formula; symmetry; case; functional; remark; computed bandgap [eV]; measured
ZnGa2STe2Se; P1; -0.8% biaxial strain in the (100) plane; r²SCAN0; -; 2.63; -
Sr2SnS3 (strontium tin sulfide); C2/c; -; DFT-HSE06; -; 2.61; -
BaMg3Se4 (barium magnesium selenide); P63/mmc; -; DFT-HSE06; -; 2.46; -
Heusler Co2GaTa; -; -2.4% biaxial strain parallel to (001); PBEsol+SOC; -; 0.00; -
Ga2N (gallium nitride); P63mc; -; DFT-HSE06; -; 0.00; -
MgWO4; I41/a; -; DFT-HSE06; -; 4.54; MgWO4 (wolframite, monoclinic, P2/c): band gap = 4.06 eV
Zr-Pd-Pt compound ZrPd4Pt4; Cm; -; DFT-PBEsol; -; 0.00; -
cassiterite (O2Sn); -; -2.4% biaxial strain parallel to (100); r²SCAN+SOC; -; 2.10; O2Sn (P42/mnm): band gap = 3.6 eV (n-type)
TiAuIn; F-43m; +3% biaxial strain in the (001) plane, other dimensions held; DFT-HSE06; -; 0.60; -
Na2InGaTe4; I-42m; -; WC; -; 0.39; -
SrPtSi2 (strontium platinum silicide); R-3m; -; DFT-HSE06; -; 0.00; -
AgYGaSn; Pmmm; -; DFT-HSE06; -; 0.00; -
RbCdYBr6; P312; -; r²SCAN+D3(BJ)-ATM; -; 3.93; -
RbLiZnS2 (rubidium lithium zinc sulfide); C2/c; +4.5% biaxial strain parallel to (100); HISS; -; 3.96; -
zinc-blende BeSe; -; shear strain of +3.38% between the [001] and [110] directions; DSH; -; 3.82; unstrained BeSe (F-43m): band gap = 4.0 eV
ordered LiBeP0.5As0.5; P4mm; -; DFT-HSE06; -; 1.69; -
AlIn6N6Sb; R3m; -; HLE17; -; 0.00; -
ordered Ga0.8Al0.2P0.8Sb0.2; Imm2; -1% biaxial strain parallel to (001); DFT-r2SCAN; -; 0.89; -
ZnHg3S4; R3m; -; B3LYP; -; 1.06; -
Rb2AuF (rubidium gold fluoride); Cmcm; -; DFT-HSE06; -; 0.59; -
GeCrTe3; R-3; -; DFT-HSE06; -; 0.84; band gap = 0.6 eV (indirect, approximate)
ordered CuIn0.5Ga0.5S2; I-42m; -; DFT-HSE06; -; 1.46; -
TiCrNiAl; F-43m; +2.4% uniaxial strain along [001], other dimensions held; DFT-HSE06; doubtful: the gap is so narrow that the bands may be crossed or inverted; 0.13; -
CdPb5Se6 (cadmium lead selenide); C2/m; -; SOGGA11-X; -; 2.67; -
BeCd2MgSeTe3; Cm; -; DFT-r2SCAN; -; 1.78; -
Ti-Co-Cu-Al compound TiCoCuAl; Pmm2; -; DFT-HSE06; -; 0.00; -
ordered Mg0.5Cd0.25Zn0.25O; R-3m; -; LDA+U; -; 1.97; -
Ir-Ni compound Ir4Ni; R-3m; -; HISS; -; 0.00; -
Ag2AlBSe4; I-4; -; B3LYP; -; 2.70; -
Ta-Fe-Co-Cu compound Ta2FeCoCu4; Cmmm; -; DFT-HSE06; -; 0.00; -
HfSi4C3Ge2; Cm; -; HSE12; -; 0.00; -
ordered SnS0.125Se0.75Te0.125; Cmmm; in the unit cell of Pb8SSe6Te; DFT-PBEsol; -; 0.00; -